Computed values

formula; symmetry; system; observed; theory; volume [Å³/atom]
AlSb; P63/mmc, #194; +1% biaxial strain in the (0001) plane; unstrained AlSb (F-43m): volume 28.86 Å³/atom (diffraction); HSEsol; 23